SevenNet-0 (machine-learned potential) gives YbPd2Pt (P4/mmm, tetragonal) (+1.6% biaxial strain in the (001) plane) an average volume per atom of 17.2 Å3/atom.
r²SCAN+D3(BJ) predicts that xenon (Xe) (Im-3m, cubic) (at 1.5 GPa) has an average volume per atom of 49.5 Å3/atom.
MACE-MPA-0 (machine-learned potential) predicts that CuSn (I4/mmm, tetragonal) has an average volume per atom of 19.8 Å3/atom. Measurements on CuSn (P63/mmc) find a volume of 19.33 Å³/atom (diffraction).
PBEsol gives MnFe2Al (F-43m, cubic) (remark: not the ground state) an average volume per atom of 11.8 Å3/atom.